At the DFT-HSE06 level, AlGaInScN$_{4}$ in P1 (56% unlike-species pairs, P1 ordering) shows a theoretical band gap of 2.92 eV.
At the PBE+D3(BJ) level, AsSb3Se2Te4 in Pm (remark: doubtful: the gap is so narrow that the bands may be inverted) shows a hole mass (harmonic mean over directions) of 0.139 m_e.
According to DFT (LDA), TiCoF$_{6}$ in P4/mmm (67% unlike-species pairs, P4/mmm ordering) has a largest spin moment on one atom of 2.789 μB.
At the CHGNet 0.3.0 (machine-learned potential) level, Ag$_{2}$S in Pn$\bar{3}$m shows an elastic constant C11 of 37.41 GPa, an elastic constant C12 of 43.14 GPa and an elastic constant C44 of -2.64 GPa.
At the DFT-PBE level, Ag$_{4}$ReEr in F$\bar{4}$3m shows a density of states within about 0.2 eV of the Fermi level of 3.080 states/eV per atom, a spin polarisation near the Fermi level of -83.26 % and a largest spin moment on one atom of 2.495 μB.
According to HSE06@PBE, SnGe3Si2N8 in Pm (-1% uniaxial strain along [100]) has a theoretical smallest direct gap of 3.614 eV.
At the LAK level, Ga$_{7}$P$_{5}$As$_{2}$ in R3m shows a hole mass (harmonic mean over directions) of 0.230 m_e.
At the DFT-PBE level, Fe$_{2}$KS$_{6}$ in Fd$\bar{3}$m (remark: not the ground state) shows a formation energy of -0.19 eV/atom.
At the PW91 level, MoWO$_{6}$ in P4/mmm (remark: doubtful) shows a density of states within about 0.2 eV of the Fermi level of 0.076 states/eV per atom.
At the PBE+D3(BJ) level, Ti$_{4}$S$_{5}$Se$_{3}$ in P3m1 shows a volume of 19.3 Å³/atom.
According to SevenNet-l3i5 (machine-learned potential), AuAgSn3 in C2 (+3% uniaxial strain along [100]) has a volume of 24.4 Å³/atom.
At the DFT-PBEsol level, Zr2Nb3C2N3 in R3m (at 12 GPa) shows a volume of 10.8 Å³/atom.
At the PET-OMat-S+D3(BJ) (machine-learned potential) level, Ga$_{3}$In$_{2}$P$_{4}$As in Imm2 (biaxial ε$_{∥}$ = -0.8%, (010) plane) shows a volume of 22.6 Å³/atom.
At the DFT (LDA) level, rock-salt ErSb in Fm-3m (-1% biaxial strain in the (111) plane) shows a density of states within about 0.2 eV of the Fermi level of 8.385 states/eV per atom, a mean Fermi velocity of 0.426 10⁵ m/s, a spin polarisation near the Fermi level of -94.48 % and a largest spin moment on one atom of 2.521 μB. Measurements on unstrained ErSb (Fm-3m) find an ordered moment of 7 μB (powder, for Er, neutron diffraction).
According to DFT-r2SCAN, In2GaAlP4 in R3m (at a pressure of 1 GPa) has a theoretical smallest direct gap of 1.297 eV.
At the DFT-PBE level, WGeSiO$_{6}$ in P2 (+1.5% uniaxial deformation along [001]) shows a longest distance from Si to its first shell of neighbours of 1.642 Å and a mean transverse strain of -0.520 %.